Calculated properties

Formula; Space group; Case; Method; Remark; Result; observed
cupric oxide; P4₂/mmc, No. 131; +0.5% biaxial strain parallel to (001); PET-OMat-S (machine-learned potential); -; atomic volume 11.1 Å³/atom; unstrained CuO (C2/c): volume 10.13 Å³/atom (diffraction)
zirconium nitride fluoride; F4̄3m, No. 216; +0.5% uniaxial deformation along [001]; GGA-PBE; -; one-third of the trace of the high-frequency dielectric tensor 6.747; -
LaSO; Cmce, No. 64; +1.5% uniaxial deformation along [100], cell otherwise fixed; GGA-PBEsol; doubtful; hole effective mass (harmonic mean over directions) 0.843 m₀; -
FePtPdNi; Pmmm, No. 47; -4.5% biaxial strain parallel to (010); GGA-PBEsol; -; magnetization M 1.11 μ_B/atom; -
In₄TeSe₂S; P3m1, No. 156; -; PBE+D3; -; formation energy from the elements -0.48 eV atom⁻¹; -
magnesium telluride; F4̄3m, No. 216; -; PBE+D3(BJ); -; atomic volume 33.6 Å³/atom; MgTe (P63mc): volume 32.42 Å³/atom (diffraction)
HfTa₃Si₄; Pmm2, No. 25; -; GGA-PBE; -; density of states N(E) averaged over approximately E_F ± 0.2 eV 0.445 states/eV per atom; -
PdTe2; P-3m1; -; CHGNet 0.3.0 (machine-learned potential); -; frequency of the lowest Γ-point optical mode (negative values denote imaginary frequencies) 69.81 cm⁻¹; -
KMgSb; P4/nmm; -1.5% biaxial strain in the (110) plane; GGA-PBE; -; electron band mass 0.28 m₀; -
TeCrO₆; Pm, No. 6; -; PBE+D3(BJ); doubtful; hole effective mass (harmonic mean over directions) 6.491 m₀; -
β-tridymite silica; P6₃/mmc, No. 194; +1.2% uniaxial deformation along [112̄0]; non-SCC DFTB (tight binding); -; "E(ε) − E(0) 1.116 meV per atom; uniaxial stress (tension positive) 1.839 GPa"; -
AgIn₂Bi₂; I4mm, No. 107; -; r²SCAN; -; density of states N(E) averaged over approximately E_F ± 0.2 eV 0.498 states/eV per atom; -
molybdenum sulfide selenide; C2/m, No. 12; +1% biaxial strain parallel to (100); SevenNet-0+D3(BJ) (machine-learned potential); -; "E(ε) − E(0) 2.604 meV per atom; mean in-plane stress (negative in compression) 2.179 GPa"; -
niobium; Im3̄m, No. 229; -; PET-OMAD-S (machine-learned potential); -; "Hill-averaged shear modulus G_H 22.19 GPa; isotropic Young's modulus in the Voigt–Reuss–Hill (VRH) scheme 63.39 GPa; c11 196.3 GPa; c12 123.0 GPa; c44 15.66 GPa; ν_H 0.428"; shear modulus 38.2 GPa (0 K), Young's modulus 105 GPa (293 K, isotropic aggregate), C11 246.5 GPa (bcc, single crystal, 300 K, adiabatic), C12 134.5 GPa (bcc, single crystal, 300 K), C44 28.73 GPa (bcc, single crystal, 300 K, adiabatic), Poisson's ratio 0.397 (bcc)
K₂TlScBr₆; Fm3̄m, No. 225; under 2 GPa; GGA-PBEsol; -; hole effective mass (harmonic mean over directions) 0.497 m₀; -
WSiC₂; Cm, No. 8; -0.5% uniaxial deformation along [100]; GGA-PBEsol; -; atomic volume 11.5 Å³/atom; -
15R-silicon carbide; R3m, No. 160; -; GGA-PBEsol; -; "mass density 3.086 g/cm^3; mean NN distance 1.818 Å; unit-cell parameter a 2.924 Å; c-axis lattice parameter 43.72 Å; average C-site bond length (4 nearest neighbors) 1.790 Å"; density 3.21 g/cm³ (15R), a = 3.08, c = 37.801 Å (15R)
GeCSi2O8; C2; -; PW91; -; atomic volume 11.8 Å³/atom; -
ZrWN; Cm, No. 8; using the TiWN cell parameters; DFT-LDA; -; density of states N(E) averaged over approximately E_F ± 0.2 eV 0.301 states/eV per atom; -
MgZn₆O₇; R3m, No. 160; +3% biaxial strain parallel to (0001); GGA-PBEsol; -; electron band mass 0.14 m₀; -
Ag; Fm-3m; -; r²SCAN; -; atomic volume 17.3 Å³/atom; volume 17.05 Å³/atom (293 K, diffraction)
Hg₂SSe; P3m1, No. 156; -; Stillinger-Weber (force field); -; "Hill-averaged shear modulus G_H 21.27 GPa; isotropic Young's modulus in the Voigt–Reuss–Hill (VRH) scheme 57.00 GPa; c11 89.71 GPa; c12 46.83 GPa; c13 42.10 GPa; c33 93.48 GPa"; -
Pd₅CdSe; P4/mmm, No. 123; -; GGA-PBE; doubtful: it includes the strain energy of another functional's geometry; formation energy from the elements -0.26 eV atom⁻¹; -
ScAlN₂; P4/mmm, No. 123; +1.6% biaxial strain parallel to (110); DFT-LDA; without LO-TO splitting; top zone-centre optical mode 620 cm⁻¹; -
Si₅GeN₈; Pm, No. 6; +3% biaxial strain parallel to (001); GLLB-SC; -; hole effective mass (harmonic mean over directions) 1.252 m₀; -
hexagonal DyH₃O₃; -; -; GGA-PBE; -; magnetization M 0.71 μ_B/atom; saturation moment per atom 1.371 μB (single crystal, along c, saturation magnetization in fields up to 14 kG)
W₃MoSe₈; P6̄m2, No. 187; -; GFN1-xTB (tight binding); doubtful: it relaxed to a cell whose proportions differ from the given one's by over 8%; "hole effective mass (harmonic mean over directions) 0.797 m₀; Hill-averaged shear modulus G_H 34.81 GPa; isotropic Young's modulus in the Voigt–Reuss–Hill (VRH) scheme 85.29 GPa; c11 167.7 GPa; c12 24.02 GPa"; -
RuCoCu₄Al₆; P2/m, No. 10; -; GGA-PBE; -; density of states N(E) averaged over approximately E_F ± 0.4 eV 0.433 states/eV per atom; -
HfZrSn2O8; Cmm2; -; DFT-LDA; -; hole effective mass (harmonic mean over directions) 1.746 m₀; -
Cd3SSeTe; I4mm; -; PET-OMat-S (machine-learned potential); -; atomic volume 24.9 Å³/atom; -
MgCdSe₂; R3m, No. 160; +0.5% biaxial strain parallel to (101̄0); r²SCAN; without LO-TO splitting; top zone-centre optical mode 278 cm⁻¹; -
W₂TeO₉; P4/mmm, No. 123; ε_biax = +2% in the (001) plane, all other strains zero; r²SCAN; -; "mean NN distance 1.911 Å; shortest Te–neighbor distance in the first coordination shell 1.883 Å; longest Te bond length in the first coordination shell 1.934 Å"; -